Computed values

## Sr2Cr2O5 in Pmmm, spins ferromagnetic
PBEsol+U+SOC results
maximum absolute site-resolved orbital moment m_orb: 0.072 μB

## Li2RaSiSe4 in I-42m, #121
MS0 results
enthalpy of formation: -1.3 eV/atom

## C4H9N5 in C2/c, -1.5% biaxial strain in the (001) plane, other dimensions held
optB88-vdW results
computed min. direct gap: 4.910 eV

## Al4CO4 in Cmc2_1, #36
HSE06 results
a-axis lattice constant: 5.734 Å
lattice parameter b: 8.552 Å
length of lattice vector c: 9.095 Å
calculated density: 2.740 g cm⁻³
mean nearest-neighbour (NN) spacing: 1.799 Å
experimental value: a = 5.76, b = 8.537, c = 9.121 Å (diffraction, on the paper's own axes)

## ordered AlP0.25As0.75 in Amm2, #38
PBEsol results
average volume per atom: 22 A^3/atom

## VTi2Si3C6 in P3m1, #156, under an applied pressure of 8 GPa
HSE06 results
computed bandgap: 0.0 eV

## CsHgNO3Cl2 in P63/mmc, +1% biaxial strain in the (10-10) plane
r2SCAN results
total energy per atom referenced to zero strain: 0.089 meV per atom
average of the two in-plane principal stresses (tension taken as positive): 0.234 GPa

## Ge5Si8C in R3m, #160, (0001)-plane biaxial strain: -3%
vdW-DF results
average volume per atom: 20 A^3/atom

## Cu3AsSeS3 in Amm2, #38
MACE-MPA-0 (machine-learned potential) results
average volume per atom: 19 A^3/atom

## BaMgZn5P2 in P4/mmm, #123
optPBE-vdW results
remark: doubtful: it includes the strain energy of another functional's geometry
enthalpy of formation: -0.3 eV/atom

## RuTi4Al5 in P4/mmm, #123
HSE06 results
enthalpy of formation: -0.5 eV/atom

## LaNi4Al2 in I4/mmm, #139
BEEF-vdW results
enthalpy of formation: -0.5 eV/atom